rev-vdW-DF2 predicts that AgInSTe (I2₁2₁2₁, #24) (remark: doubtful: the gap is so narrow that the bands may be crossed or inverted) has a theoretical electronic band gap of 0.14 eV.
DFT-PBE gives NiAs₂ (C2/c, #15) (uniaxially strained by +3% along [001], zero transverse strain) (remark: without LO-TO splitting) a highest Γ-point phonon frequency of 288 1/cm.
DFT-PBEsol predicts that WTa3Si2Ge2 (Pm) has a density of states N(E) averaged over approximately E_F ± 0.2 eV of 0.441 states/eV per atom.
DFT-PBE gives In3AlAs4 (R3m) a formation energy of -0.29 eV atom⁻¹.
DFT-PBE predicts that a sheet of Mo2ReS5Se (-0.8% biaxial strain in its plane) (remark: doubtful) has a workfunction of 3.83 eV.
PW91 gives LiNbO3 (R3m) a volume of 12.7 Å³ per atom. As measured, LiNbO3 (R3c) has a volume of 10.62 Å³/atom (diffraction).
DFT-PBE predicts that AuAg2Cu3 (Fmm2) (remark: doubtful) has a density of states N(E) averaged over approximately E_F ± 0.2 eV of 0.262 states/eV per atom.
MACE-MPA-0 (machine-learned potential) gives MgIn₂SnO₆ (P6̄m2, #187) an elastic stiffness constant C44 of 54.51 GPa and a Poisson's ratio from the Hill-averaged bulk and shear moduli of 0.401.